First-principles data

| Crystal | Space group | System | Theory | Remark | Volume [Å³ per atom] | measured |
|---|---|---|---|---|---|---|
| rhombohedral antimony trisulfide | R$\bar{3}$c, no. 167 | at 1 GPa | GGA-PBEsol | doubtful: it relaxed to a cell whose proportions differ from the given one's by over 8% | 25.3 | Sb2S3 (Pnma) at ambient pressure: volume = 24.30 Å³/atom (diffraction) |